Sn$_{2}$Ge$_{2}$SSe$_{7}$ in P3m1, No. 156, neutral germanium on the selenium site (site 1 of 7), supercell of 36 atoms | HSE06+D3(BJ) (remark: doubtful: a label or description may not fit the structure that was computed) | calculated gap between filled and empty levels 0.123 eV
Si$_{2}$CN$_{4}$ in Aea2, No. 41 | HSE06 hybrid DFT | lattice constant a 5.485 Å | lattice constant b 13.90 Å | lattice constant c 4.858 Å [experiment: a = 5.44, b = 13.58, c = 4.81 Å (powder, diffraction, on the paper's own axes)]
Na$_{2}$TlAs in P2$_{1}$/m, No. 11 | HISS+SOC | calculated band gap 0.7 eV
PdSn$_{6}$Bi$_{2}$ in P31m, No. 157 | DFT (PBEsol) | lattice constant a 8.125 Å | lattice constant c 4.196 Å
La$_{2}$Fe$_{3}$(10$\bar{1}$0) in P$\bar{3}$m1, No. 164, d$_{slab}$ = 3.5 Å | HISS | work function 3.2 eV
Mg$_{3}$PdAu in Cmcm, No. 63 | TM | density of states within about 0.2 eV of the Fermi level 0.302 states/eV per atom
LaLu7Si8O28 in P1 | DFT (PBEsol) | static dielectric constant 10
SnMoSe$_{4}$ in Cm, No. 8 | r2SCAN+rVV10 | calculated band gap 0.0 eV
Co$_{3}$NiB$_{4}$ in Cm, No. 8 | DFT-LDA (remark: doubtful: it includes the strain energy of another functional's geometry) | formation energy -0.5 eV/atom
AlPS$_{2}$Se$_{2}$ in P222, No. 16, germanium atom occupying a phosphorus lattice site (next to 4 Se), 1-in-4 replacement | HSE06+D3(BJ) | calculated widest gap near the Fermi level 2.448 eV | calculated gap between filled and empty levels 0.000 eV
Ti$_{3}$MoCo$_{2}$ in P4/mmm, No. 123 | r2SCAN meta-GGA | formation energy -0.2 eV/atom
SrNi2Zn3 in P6/mmm, Pt substituting for Ni, 1 in 12 | r2SCAN meta-GGA | lattice constant a 5.431 Å | lattice constant c 3.889 Å | mean distance from the doped site to its 6 nearest neighbours 2.565 Å | change in volume per atom 1.129 %